Computed values

Q: What does vdW-DF3-opt2 give for pyrochlore La₂Hf₂O₇?
A: The ΔEf is -3.77 eV atom⁻¹.

Q: What does optB86b-vdW give for zincblende BeTe?
A: The bulk modulus is 58 GPa.
As measured, it has a bulk modulus of 66.8 GPa (zinc blende (B3), powder, 300 K).